Cd₂FeHgTe₄ (Pmm2) by DFT-PBEsol → largest spin moment on one atom 3.066 μB
Sr₂NiSeO₆ (I4/m), at the lattice parameters of Sr₂NiTeO₆ by DFT-r2SCAN → largest spin moment on one atom 1.684 μB
VS₂ (P6₃/mmc), at the lattice parameters of NbS₂ by HSE06+D3(BJ) → largest spin moment on one atom 1.255 μB
SrCoGaO₆ (P-31m) by v2-sregTM → largest spin moment on one atom 1.079 μB
H₄MnAs₃NS₆ (R3), (0001) in-plane biaxial strain of +2.25% by r2SCAN0 → largest spin moment on one atom 4.616 μB
TlMnF3 (Pm-3m), +1% uniaxial strain along [001] by LDA+U → largest spin moment on one atom 4.514 μB; vs lab value: unstrained TlMnF3 (Pm-3m): ordered moment = 4.9 μB (for Mn, neutron powder diffraction)
HfRuFeGe (F-43m), at the lattice parameters of TiRuFeGe by DFT-r2SCAN → largest spin moment on one atom 0.000 μB, median energy of the optical transitions 2.793 eV
ilmenite-type NiTiO₃, +1% [0001] uniaxial strain by DFT-PBEsol → largest spin moment on one atom 1.489 μB, energy relative to the unstrained cell 0.563 meV/atom, uniaxial stress, positive in tension 2.039 GPa; vs lab value: unstrained NiTiO3 (R-3): ordered moment = 2.3 μB (for Ni, neutron diffraction)